Computed values

We ran HSE06 on SrMg2Si2 in I4/mmm (on the lattice of BaMg2Si2) and found that its computed bandgap is 0.00 eV.
When Sn2TiO4 in P-3m1 is calculated with evGW0@r²SCAN, the computed bandgap is 2.78 eV. In experiments on Sn2TiO4 (P42/mbc), the band gap is 1.5 eV (powder, surface photovoltage spectroscopy).
We ran HSE06 on Ba2SrHf3O9 in P-3m1 and found that its computed bandgap is 5.25 eV.
When LuScV2O8 in I-4 is calculated with HSE06, the computed bandgap is 4.17 eV.
When InHgBi2P2 in Pm is calculated with r²SCAN, the computed bandgap is 0.00 eV.
When TaPt3 in Pm-3m is calculated with HSE06, the computed bandgap is 0.00 eV.
We ran BLYP on Ga3SbN3As in P3m1 and found that its computed bandgap is 0.00 eV.
When InGaPSb in Pmm2 (+3% biaxial strain in the (100) plane, other dimensions held) is calculated with PBEsol, the computed bandgap is 0.00 eV.
We ran HSE06 on Al3InGa2As2P4 in C2 and found that its computed bandgap is 2.15 eV.
We ran r²SCAN on CuAl3P2Se2 in P-4m2 and found that its computed bandgap is 1.20 eV.
When La4Sc2O9 in P-3m1 is calculated with r²SCAN+D3(BJ)-ATM, the computed bandgap is 3.33 eV.
When InGaAl4N3P3 in Cm is calculated with r²SCAN0+SOC, the computed bandgap is 1.98 eV.
When HgZnSn2Sb4 in I-4 (+1.5% shear strain between [110] and [001]) is calculated with HSE06, the computed bandgap is 0.00 eV.
When KBrCl2 in P6_3/mmc is calculated with HSE06, the computed bandgap is 3.70 eV.
When ZrRhPtAu in Pmmm is calculated with PBEsol, the computed bandgap is 0.00 eV.
We ran HSE06 on HfSeH2 in I4mm and found that its computed bandgap is 1.09 eV.
We ran B1WC on SrSb2SnO6 in R3 and found that its computed bandgap is 4.15 eV.
When Cs2NaInH6 in Fm-3m (at 3 GPa) is calculated with TPSSh, the computed bandgap is 2.46 eV.
We ran AM05 on xenotime YPO4 in I4_1/amd and found that its computed bandgap is 5.91 eV. Experimentally, it has an optical gap of 8.55 eV (powder, 7 K, exciton peak in VUV luminescence excitation spectrum).
We ran HSE12 on BaCuAs2 in Cmcm and found that its computed bandgap is 0.00 eV.
When Rb2Na2ZrS3Se in P1 is calculated with HSE06, the computed bandgap is 3.78 eV.
When Sc2CH2 in P-3m1 is calculated with WC, the computed bandgap is 0.00 eV.
We ran HSE06 on ordered Mg0.8Zn0.2Se in R3m (at 1.5 GPa) and found that its computed bandgap is 3.10 eV.
We ran SCAN+rVV10 on Ta2S5 in Cmmm and found that its computed bandgap is 0.00 eV.